DFT results

compound  symmetry  theory  volumetric mass density [g cm⁻³]  mean nearest-neighbour distance [Å]  cell parameter along the b axis [Å]  cell length c [Å]  conventional-cell β [°]  average nearest-neighbor distance at the 8-coordinate Lu site [Å]  experiment
TaLuO₄  P2/c, No. 13  DFT-PBE  9.138  1.982  5.772  5.262  93.50  2.454  a = 5.237, b = 5.424, c = 5.058 Å (M'-type fergusonite, P2/a, ceramic, P2/a setting, powder XRD, on the paper's own axes); TaLuO4 (phase not stated): density 9.75 g/cm³